Computed values

CuAu-ordered AlAs₂Ga; rSCAN; volume 22.9 Å^3/atom
GaN₃ScY [#44]; r2SCAN; volume 12.0 Å^3/atom
α-Mg₃Sb₂, -2% isotropic strain within the (101̄0) plane; PW91; volume 26.3 Å^3/atom; vs observed: unstrained Mg3Sb2 (P-3m1): volume = 26.18 Å³/atom (diffraction)
As₂O₉Si₃ [#176]; MACE-MPA-0+D3(BJ) (machine-learned potential); volume 13.8 Å^3/atom
Cs₂I₆InLi [#123], at p = 1 GPa; CHGNet 0.3.0 (machine-learned potential); volume 41.4 Å^3/atom
C₆SiTi₅ [#157]; LDA; volume 11.3 Å^3/atom
BaO₆PbSn₂ [#25], +2% isotropic strain within the (100) plane; PBE; volume 14.9 Å^3/atom
SeTeW [#164]; vdW-DF-cx; volume 22.8 Å^3/atom